Calculated properties

[PBE+D3(BJ)] trigonal Sn2VSe3Te3 in P3m1: total magnetic moment per atom = 0.1 Bohr magnetons per atom
[HSE03] cubic cobalt magnesium aluminum oxide CoMgAl4O8 in F-43m: total magnetic moment per atom = 0.2 Bohr magnetons per atom
[r2SCAN meta-GGA] manganese bromide MnBr2, ultrathin sheet, at the lattice parameters of MnCl2: total magnetic moment per atom = 1.7 Bohr magnetons per atom
[HSE06 hybrid DFT] hexagonal tungsten ruthenium oxide WRuO4 in P-6m2: total magnetic moment per atom = 0.3 Bohr magnetons per atom
[r2SCAN meta-GGA] orthorhombic vanadium tungsten oxide VWO5 in Pmn2_1: total magnetic moment per atom = 0.1 Bohr magnetons per atom
[DFT-LDA] hexagonal RuPBr in P-6m2, pressurized to 1 GPa: total magnetic moment per atom = 0.3 Bohr magnetons per atom
[DFT (PBEsol)] NbV2MoO6 in R3 (remark: doubtful): total magnetic moment per atom = 0.2 Bohr magnetons per atom
[DFT (PBEsol)] Ni2Cu in I4/mmm, -1% biaxial strain in the (001) plane: total magnetic moment per atom = 0.3 Bohr magnetons per atom
[PBE+U] orthorhombic strontium manganese oxide SrMnO3 in C222_1: total magnetic moment per atom = 0.0 Bohr magnetons per atom
[SCAN] tetragonal PdNi3 intermetallic in P4/mmm: total magnetic moment per atom = 0.6 Bohr magnetons per atom [observed: Ni0.75Pd0.25 (alloy, Fm-3m): saturation moment per atom = 0.59 μB]
[DFT (PBEsol)] Na4Cr4PAs3 in Pmm2, +1.6% uniaxial strain along [001]: total magnetic moment per atom = 0.7 Bohr magnetons per atom
[LDA (VWN)] monoclinic Fe2CoCu intermetallic in P2/m, biaxially strained by +2.4% in the (001) plane: total magnetic moment per atom = 1.7 Bohr magnetons per atom
[r2SCAN meta-GGA] orthorhombic cesium chromium fluoride CsCrF5 in Pmc2_1: total magnetic moment per atom = 0.0 Bohr magnetons per atom
[DFT (PBE)] Fe3Pt3PdNi5 in Pm, +1% uniaxial strain along [100]: total magnetic moment per atom = 1.2 Bohr magnetons per atom
[DFT (PBEsol)] cubic CrFeCoAg intermetallic in F-43m, at the lattice parameters of CrFeCoZn (remark: doubtful): total magnetic moment per atom = 1.6 Bohr magnetons per atom
[PBE+U] rhombohedral MgB2CrO6 in R-3: total magnetic moment per atom = 0.2 Bohr magnetons per atom
[DFT (PBEsol)] orthorhombic MnFe2Ni3 intermetallic in Pmmm: total magnetic moment per atom = 1.4 Bohr magnetons per atom
[PBE+U] cubic gadolinium manganese phosphide GdMn4P12 in Im-3: total magnetic moment per atom = 0.1 Bohr magnetons per atom
[revPBE] tetragonal tin hafnium ruthenium oxide Sn2HfRuO6 in P4/mmm, pressurized to 16 GPa: total magnetic moment per atom = 0.1 Bohr magnetons per atom
[DFT (PBEsol)] monoclinic Ag4PdCoSn2 intermetallic in Pm: total magnetic moment per atom = 0.1 Bohr magnetons per atom
[DFT (PBE)] monoclinic lithium nickel aluminum oxide Li2NiAlO4 in C2/m, biaxially strained by -1.5% in the (001) plane: total magnetic moment per atom = 0.1 Bohr magnetons per atom
[LDA+SOC] cubic MnAu intermetallic in Pm-3m: total magnetic moment per atom = 0.0 Bohr magnetons per atom
[PBE+D3(BJ)] calcium copper chloride CaCuCl4, ultrathin sheet: total magnetic moment per atom = 0.2 Bohr magnetons per atom
[DFT (PBEsol)] CrOCl, sheet, +2.4% biaxial strain in its plane: total magnetic moment per atom = 1.0 Bohr magnetons per atom